FeCrB$_{8}$ in P2/m
functional: r2SCAN
calculated band gap: 0.00 eV

Zn$_{2}$YLaCa$_{2}$ in Pm
functional: HSE06
calculated band gap: 0.00 eV

Ga$_{2}$Ag$_{3}$Ca in Cmmm, +2% biaxial (001) strain at constant perpendicular cell length
functional: HSE06
calculated band gap: 0.00 eV

BiCsLi4RbSb in Pmm2
functional: PBEsol+D3
calculated band gap: 0.54 eV

SrCsSb in P4/nmm
functional: HSE06
calculated band gap: 1.87 eV

MoSi2 in Cmcm
functional: r²SCAN+rVV10
calculated band gap: 0.00 eV

ordered CsYS$_{1.5}$Te$_{0.5}$ in P3m1, biaxially strained by -4.5% in the (0001) plane
functional: DD-RSH-CAM
calculated band gap: 1.45 eV

Cd$_{2}$SiSeS$_{3}$ in P1
functional: PBEsol
calculated band gap: 1.77 eV

OsTlOCl4 in C2/m, +2% biaxial strain in the (100) plane
functional: HISS
calculated band gap: 0.00 eV

Lu$_{3}$SeS$_{2}$ in P$\bar{3}$m1
functional: GAM
calculated band gap: 0.00 eV

Cs4ZnP2 in R-3m
functional: mBJ
calculated band gap: 2.28 eV

FeMnCo$_{2}$Sc$_{2}$Ge$_{4}$ in C222
functional: MS2
remark: not the ground state
calculated band gap: 0.00 eV

Lu2PbI2 in R-3m
functional: r²SCAN+rVV10
calculated band gap: 0.23 eV

Ga$_{2}$MgGeN$_{4}$ in Pm
functional: r²SCAN0
calculated band gap: 3.89 eV

BeGePAs in I212121
functional: HSE03
calculated band gap: 1.22 eV

CdSrRb$_{2}$As$_{2}$ in P$\bar{4}$m2
functional: r²SCANh
calculated band gap: 1.29 eV

ordered In$_{0.25}$Ga$_{0.25}$Al$_{0.5}$N in P$\bar{4}$2m, under 10 GPa
functional: r2SCAN
calculated band gap: 2.67 eV

AlBAs$_{2}$ in P$\bar{4}$m2, +0.8% axial strain in the [001] direction
functional: TPSSh
calculated band gap: 1.23 eV

HgSr$_{2}$O$_{3}$ in I4/mmm
functional: HLE17
calculated band gap: 1.05 eV

ordered Ga$_{0.5}$Al$_{0.5}$As$_{0.5}$Sb$_{0.5}$ in P3m1, under 4 GPa
functional: TPSSh
calculated band gap: 1.07 eV

MoSrF$_{6}$ in P312
functional: BEEF-vdW
calculated band gap: 0.24 eV

Al$_{2}$CuZnAg$_{4}$ in Cmmm, lattice fixed to that of Pd$_{4}$ZnCuAl$_{2}$
functional: HSE06
calculated band gap: 0.00 eV

wurtzite zinc telluride, [0001], [1$\bar{1}$00] shear strain component = +2.25%
functional: DD-RSH-CAM
calculated band gap: 2.46 eV
experiment: ZnTe (P63mc): band gap = 2.3 eV (nanostructure, micro-photoluminescence of single nanowires at room temperature)

chalcopyrite-type zinc silicon phosphide, biaxially strained by -1% in the (100) plane
functional: DD-r²SCANH
calculated band gap: 1.92 eV
experiment: unstrained ZnSiP2 (chalcopyrite, I-42d): band gap = 2.1 eV